Simulation summary

Crystal; Space group; Case; Theory; Theoretical band gap [eV]; lab value
Bi4S3Te3; R3m; under uniaxial strain of +2% in the [1-100] direction; DFT-LDA; 0.24; unstrained Bi2Te1.5S1.5 (alloy, R-3m): band gap 0.2 eV (ARPES at 10-80 K)
YInN2; Cmmm; -; DFT (PBEsol); 0.78; -
InGaO3; Cm; under uniaxial strain of +2% in the [001] direction; DFT-LDA; 1.16; unstrained InGaO3 (β-Ga2O3 type, C2/m): band gap 3.3 eV (approximate)
Cu2GaAlO4; P-3m1; -; HSE06 hybrid DFT; 2.87; CuAl0.5Ga0.5O2 (alloy, R-3m): band gap 2.84 eV (optical absorption)
Hf2N2Se; P-3m1; -; DFT-LDA; 0.48; -
Ga3As2N; -; sheet; HSE03; 1.04; -
Al3P2Sb; Imm2; on the lattice of Ga3P2Sb; r²SCAN0; 2.34; -
Pb2SeTe; P3m1; at the lattice parameters of Hg2SeTe; r2SCAN meta-GGA; 0.00; unstrained PbSe0.5Te0.5 (alloy, Fm-3m): band gap 0.3 eV (300 K, optical gap)
SnBiGaTe4; -; sheet; DFT (PBE); 0.00; -
rhombohedral Sb; R-3m; at 8 GPa; DFT (PBE); 0.00; Sb (amorphous) at ambient pressure: band gap 0.1 eV
ZrSiC2; P3m1; P3m1 order with 12% unlike pairs; HSE06@PBE; 1.28; -
MgZn5O6; P3m1; -; r2SCAN meta-GGA; 1.49; -
GeSnI4; -; sheet, isotropic in-plane strain of -0.75%; DFT (PBEsol); 1.82; -
Nb2Mo4IrPt; Pm; +1.6% uniaxial strain along [010]; DFT (PBEsol); 0.00; -
CdZnSeTe; P3m1; -; PBE0; 1.19; -
Si5C3Ge2; I-4m2; at 6 GPa; DFT (PBE); 0.00; -
K2SrNiN6O12; Fm-3; -; B3LYP; 3.77; -
Na2TaNbO6; Fm-3m; +2% uniaxial strain along [110]; HSE06@PBE; 3.73; -
CBTSe (BaCu2SnSe4); Ama2; -3% biaxial strain parallel to (001), zero out-of-plane strain; HSEsol; 1.42; unstrained BaCu2SnSe4 (Ama2): band gap 1.72 eV (powder)
InAg3O2; R-3m; at 7.5 GPa; HSE06 hybrid DFT; 0.00; -
CdZnSi2S6; R3; sheared by +2.25% between the [11-20] and [1-100] axes; HSE06@PBE; 2.35; -
TiSi2C3; I-4m2; +2% equibiaxial strain in (001); HSEsol; 1.66; -
bismuth scandate (BiScO3); R3c; -; DFT (PBEsol); 3.08; -
HfZrS2Se2; P-3m1; +2% biaxial strain parallel to (0001), zero out-of-plane strain; HSEsol; 0.96; -
HfTi4N5; R-3m; +1% equibiaxial strain in (0001); DFT (PBEsol); 0.00; -
HZO (HfZrO4); P21; +1.2% equibiaxial strain in (001); HSE06@PBE; 5.95; -
Al6P5N; P31m; +1.2% equibiaxial strain in (0001); HSE06@PBE; 2.39; -
alpha-AlF3; R-3c; -; WC; 7.41; band gap 11.0 eV (approximate value)
CaCdZnSe3; P3m1; -; GW (G0W0 from PBEsol); 1.74; -
Cd2HgZnS4; Cm; -; PBE0; 2.05; -
Re2RuB2; P4/mbm; -; DFT (PBEsol); 0.00; -
AlP; F-43m; on the lattice of AlAs; GW (G0W0 from PBE); 2.49; unstrained AlP (F-43m): band gap 2.45 eV (300 K)